compound, space group, system, method, computed band gap [eV], experiment
ordered Si0.375Ge0.625, P-43m, -, optB88-vdW, 0.2, -
InSr2SbN4, C2/m, -, GLLB-SC, 1.5, -
PbFI, -, two-dimensional structure, HSE06, 3.2, -
ordered In0.5Al0.5N, P3m1, -, GW (G0W0@PBE), 1.4, "In0.5Al0.5N (alloy, wurtzite, P63mc): optical gap = 2.56 eV (film, sputtered on sapphire, degenerate n-type 10^20-10^21 cm-3, Burstein-Moss shifted)"
Nb3Sb, Pm-3n, -, r2SCAN, 0.0, "band gap = 0 eV (a metal, no gap)"
ordered Sn0.25Ge0.125Si0.625, R3m, -, PBE0, 1.0, -
ZrTiO4, P-4m2, at 20 GPa, TPSS, 2.4, "ZrTiO4 (alloy, Pbcn) at ambient pressure: band gap = 3.65 eV (diffuse reflectance at room temperature)"
gallium nitride (GaN), -, -, r2SCAN, 2.3, band gap = 3.42 eV (direct)